Calculated properties

According to r2SCAN, the K_{Ba} defect in La₂BaS₄ (I4̄2d) (1 in 4) (remark: doubtful: the moment doesn't fit the electron count, so bands are partly filled on this k-mesh) has a net magnetic moment of the simulation cell (spin only) of 0.849 μB and a maximum spin magnetic moment on a single atom of 0.075 μB. At the PBEsol+D3(BJ) level, CuP₂ (001) (P2₁/c) (13.7 Å film) (remark: doubtful: the gap is so narrow that the bands may be crossed or inverted) shows a calculated band gap of 0.09 eV. Measurements on bulk CuP2 (P21/c) find a band gap of 1.51 eV (optical absorption edge at room temperature). According to LDA, Hg₂BeTe₃ (100) (Cmc2₁) (6.5 Å film) has an electron affinity χ of 4.20 eV. According to r2SCAN, PdNiK₄Te₄ (C2/m) has a ΔHf of -0.88 eV atom⁻¹. At the PBEsol level, Cu₂LiKCl₄ (001) (I222) (4.0 Å film) shows a VBM depth below vacuum of 5.57 eV. According to r2SCAN+rVV10, CoTeO₃ (001) (Pnma) (5.3 Å film) (remark: not the ground state) has a maximum spin magnetic moment on a single atom of 2.554 μB. According to r2SCAN+rVV10, Al₆CoGe₂ (101̄0) (P6̄2m) (11.5 Å film) has a density of states N(E) averaged over approximately EF ± 0.2 eV of 0.317 states/eV per atom. According to r2SCAN, a neutral H vacancy in H2NiSeO5 (C2/c) (36-atom cell) has an E_onset (α = 10 μm⁻¹) of 4.044 eV, a reflectance at 589 nm of 9.993 %, a 589 nm refractive index of 1.910, a k at 589 nm of 0.144, a 193 nm refractive index of 1.710 and a k at 193 nm of 0.575. At the LAK level, Al₈Pt₄MoTaTi₂ (Fmm2) (remark: doubtful: it includes the strain energy of another functional's geometry) shows a ΔHf of -0.49 eV atom⁻¹. At the r2SCAN+rVV10 level, a freestanding sheet of NbF₄ (I4/mmm) (3 layers) shows an energy of cleavage of 0.49 J/m². According to PBEsol, CoTiGe₂ (100) (P4/nmm) (5.5 Å film) has an E_surf of 2.02 J/m². At the r2SCAN+D3(BJ)-ATM level, CuTiZr₂ (110) (P4/mmm) (4.3 Å film) shows a WF of 3.92 eV. At the N12-SX level, a freestanding sheet of Zr₂HfS₆ (R3̄) (1 layer) shows an electron affinity χ of 4.87 eV. According to LDA, γ-H4NBr (P4/nmm) has an average volume per atom of 9.9 Å³ per atom. When H4NBr (P4/nmm) is measured, the volume is 11.70 Å³/atom (diffraction). According to r2SCAN, the Zn_{Cu} defect in In₂CuCo (P4/mmm) (1 in 8) has a lattice constant a of 3.231 Å, a lattice parameter c of 6.131 Å, a mean dopant-site bond length (CN = 14) of 2.965 Å and a volume change per atom of 1.005 %. At the PBEsol level, InNiCoHf (F4̄3m) shows a ΔHf of -0.35 eV atom⁻¹.